How well do first-principles methods describe fluorite ThO2?

Lattice thermal conductivity at 300 K: lab: 15.4 W/(m K) (thermal conductivity, polycrystal, 93.7% dense, 300 K, quoted from Moore and McElroy); 10 W/(m K) (thermal conductivity); 13 W/(m K) (thermal conductivity, 300 K, density 9110 kg/m3) | calculated: PET-MAD-S 1.6 (machine-learned potential) 12.69 W/(m K); DFT-r2SCAN 15.62 W/(m K); PET-MAD-S 1.6+D3(BJ) (machine-learned potential) 13.91 W/(m K); DFT-PBEsol 17.58 W/(m K)
Cohesive energy: lab: 7.95 eV per atom (cubic, atomization enthalpy at 298 K, thermochemical cycle); 8.022 eV per atom (heats of formation) | calculated: r2SCAN+rVV10 8.27 eV/atom; DFT-r2SCAN 8.07 eV/atom
Shear modulus: lab: 98.7 GPa (ceramic, extrapolated to zero porosity); 100.6 GPa (polycrystal, 298 K, resonance) | calculated: DFT-PBEsol 95.3 GPa; optB88-vdW 89.8 GPa; HSE06+D3 103 GPa; DFT-r2SCAN 94 GPa; PBE0 98 GPa; rev-vdW-DF2 91.5 GPa; r2SCAN+rVV10 96 GPa; DFT-PBE 87.4 GPa; DFT (LDA) 101 GPa; MS2 95.4 GPa; r2SCANh 96.8 GPa; SCAN 97.1 GPa; LAK 87.4 GPa; DFT-HSE06 98 GPa
C11: lab: 367 GPa (fluorite, single crystal, 300 K, ultrasonic pulse-echo); 377 GPa (fluorite, single crystal, 300 K, inelastic neutron scattering) | calculated: DFT-PBE 351 GPa; optB86b-vdW 360 GPa; r2SCAN+D4 375 GPa; DFT-PBEsol 371 GPa; DFT (LDA) 386 GPa; DFT-HSE06 384 GPa; rev-vdW-DF2 358 GPa; DFT-r2SCAN 372 GPa; vdW-DF-cx 365 GPa; revTPSS 362 GPa; r2SCAN0 394 GPa; vdW-DF2 324 GPa; HSE06+D3 395 GPa; PBE0 384 GPa
Density: lab: 10 g/cm³ (face-centred cubic) | calculated: r2SCAN+rVV10 10.05 g/cm³; r2SCAN+U 9.98 g/cm³; DFT-HSE06 10.09 g/cm³; DFT-r2SCAN 9.98 g/cm³
Debye temperature: lab: 560 K; 393 K (overall characteristic temperature, neutron diffraction) | calculated: DFT-r2SCAN 417 K